First-principles data

crystal & space group & case & observed & method & remark & result \\
\hline
rhombohedral ordered TlGaS$_{1.5}$Se$_{0.5}$ & R3m, no. 160 & - & - & PBEsol+D3(BJ) & - & calculated lowest direct band-gap energy E$_{dir}$ 0.212 eV \\
tetragonal HfOSe & P4/nmm, no. 129 & -2.25% biaxial strain in (110), no Poisson relaxation & - & DD-r²SCANH & - & calculated lowest direct band-gap energy E$_{dir}$ 1.482 eV \\
MgCdZn2TeSe3 & Pm & - & - & r²SCAN50 & - & calculated lowest direct band-gap energy E$_{dir}$ 3.747 eV \\
rhombohedral Se$_2$Sn & R$\bar{3}$m, no. 166 & - & Se2Sn (CdI2 type, P-3m1): smallest direct gap 1.62 eV (single crystal, 300 K, forbidden direct transitions, optical absorption edge) & LDA & - & calculated lowest direct band-gap energy E$_{dir}$ 0.571 eV \\
C28H24N2O4S4 & P-1 & - & - & r²SCAN+D3(BJ) & doubtful: the cell isn't fully relaxed & calculated lowest direct band-gap energy E$_{dir}$ 1.439 eV \\
monoclinic Cu$_2$FrLiNa$_2$P$_2$ & C2/m, no. 12 & at a pressure of 2 GPa & - & B3PW91 & doubtful & calculated lowest direct band-gap energy E$_{dir}$ 1.548 eV; median optical excitation energy 4.445 eV \\
In2Ga2Al3Sb7 & R3m & - & - & r²SCAN & - & calculated lowest direct band-gap energy E$_{dir}$ 0.365 eV \\
monoclinic AsGa$_4$NP$_2$ & Cm, no. 8 & uniaxial [001] strain of -1.5% & - & HSE12 & - & calculated lowest direct band-gap energy E$_{dir}$ 0.819 eV \\
CsKMg2BiSb & Aem2 & - & - & GGA-PBEsol & - & calculated lowest direct band-gap energy E$_{dir}$ 0.826 eV \\
LuScCu2O2Se2 & P4mm & - & - & TASK & - & calculated lowest direct band-gap energy E$_{dir}$ 2.255 eV \\
HfZr3O8 & P1 & -0.75% biaxial strain in the (001) plane & - & r²SCAN+rVV10 & - & calculated lowest direct band-gap energy E$_{dir}$ 4.594 eV \\
triclinic C$_{22}$H$_2$F$_{10}$O$_2$S$_3$ & P$\bar{1}$, no. 2 & - & - & r²SCAN+D3(BJ) & - & calculated lowest direct band-gap energy E$_{dir}$ 1.986 eV \\
SnBr2 & Pnma & -1.5% uniaxial strain along [001] & unstrained SnBr2 (Pnma): band gap 3.5 eV (single crystal, 300 K, optical absorption) & DD-r²SCANH & - & calculated lowest direct band-gap energy E$_{dir}$ 3.627 eV \\
monoclinic BiS$_3$Sb & C2/m, no. 12 & - & - & HSE06+D3 & - & calculated lowest direct band-gap energy E$_{dir}$ 1.678 eV \\
monoclinic AsIn$_3$PSb & Pm, no. 6 & -3.6% strain along the [100] axis, no transverse cell relaxation & - & HSE & - & calculated lowest direct band-gap energy E$_{dir}$ 0.401 eV; median optical excitation energy 4.090 eV \\
monoclinic AlInS$_2$Te$_2$Zn & C2, no. 5 & - & - & B3LYP & - & calculated lowest direct band-gap energy E$_{dir}$ 2.137 eV \\